First-principles data

W7Sb(P2O7)8 (space group P-1) by r2SCAN+U -> computed E_gap 0.7 eV
Ba7CdAl16O32 (space group P1, #1) by r2SCAN0 -> computed E_gap 6.1 eV
Sr6CdZr(BO3)6 (space group R-3, #148) by r2SCAN meta-GGA -> computed E_gap 4.8 eV
Hg3ZnTe4 (space group I-42m, #121) by HSEsol -> computed E_gap 0.4 eV
NdZnAsO (space group P4/nmm, #129) by HSE06 hybrid DFT (remark: 4f levels left out) -> computed E_gap 1.6 eV; vs measured: band gap 1.9 eV (optical)
AgCd2InS4 (space group Cm) by G0W0 with spin-orbit coupling -> computed E_gap 1.3 eV
HfTi2N2 (space group Immm) by HSE06 hybrid DFT -> computed E_gap 0.0 eV
Mg2WO5 (space group Cmcm, #63) by HSE06 hybrid DFT -> computed E_gap 4.0 eV
B8O (space group Cm, #8) by HSE06 hybrid DFT -> computed E_gap 3.1 eV
HfZn8Si7Sb16 (space group I-4, #82) by HSEsol -> computed E_gap 1.0 eV
AlB2-type DyGa2 by r2SCAN meta-GGA (remark: 4f levels left out) -> computed E_gap 0.0 eV
Bi2Al4O9 (space group Pbam), start: r²SCAN by GW (G0W0 from r2SCAN) -> computed E_gap 4.9 eV
calcium-ferrite-type CaGa2O4 (space group Pnma) by HSE06 hybrid DFT -> computed E_gap 5.1 eV
SrGaSiH (space group P3m1, #156) by an optimally tuned hybrid with spin-orbit coupling -> computed E_gap 0.8 eV
YBi3O6 (space group R-3) by HSE06 hybrid DFT -> computed E_gap 3.3 eV
Sr16CaZn7P16 (space group P1, #1) by HSEsol -> computed E_gap 1.6 eV
Cu(H2PO2)2 (space group P21/c) by HSE06 hybrid DFT -> computed E_gap 4.2 eV
InTa3O9 (space group C2/c, #15) by HSE06 hybrid DFT -> computed E_gap 5.7 eV
Pd8Pt7TaF48 (space group P-1) by r2SCAN0 -> computed E_gap 2.3 eV
P4S4 (space group P2_1/c, #14) by HSE06 hybrid DFT -> computed E_gap 2.7 eV
Gd12Nb3SbO28 (space group C2/m, #12) by r2SCAN meta-GGA -> computed E_gap 3.2 eV
Ag2ZnSnTeSe3 (space group Cm), start: HSE06 by GW (G0W0 from HSE06) -> computed E_gap 0.8 eV
Sc3Ga5O12 (space group P-1, #2) by HSE06 hybrid DFT -> computed E_gap 5.1 eV
NaHoHf2O6 (space group Imm2) by r2SCAN+rVV10 (remark: 4f levels left out) -> computed E_gap 5.0 eV
CoSi31B16P16 (space group C2, #5) by r2SCANh -> computed E_gap 0.5 eV
MnCu3Si8P12 (space group P1, #1) by HSEsol -> computed E_gap 0.0 eV
ZrPdSn (space group F-43m) by DD-RSH-CAM with spin-orbit coupling -> computed E_gap 0.5 eV
Ag3CuGa20S32 (space group I-42m, #121) by DD-r2SCANH with spin-orbit coupling -> computed E_gap 2.7 eV
HP3-SiS2 by B3LYP -> computed E_gap 4.8 eV
CsCl-type YZn by MS2 -> computed E_gap 0.0 eV; vs measured: band gap 0 eV (a metal, no gap)
GdNi3 (space group R-3m) by r2SCAN meta-GGA -> computed E_gap 0.0 eV
LiAlTe2 (space group I-42d, #122) by HSE06 hybrid DFT -> computed E_gap 3.1 eV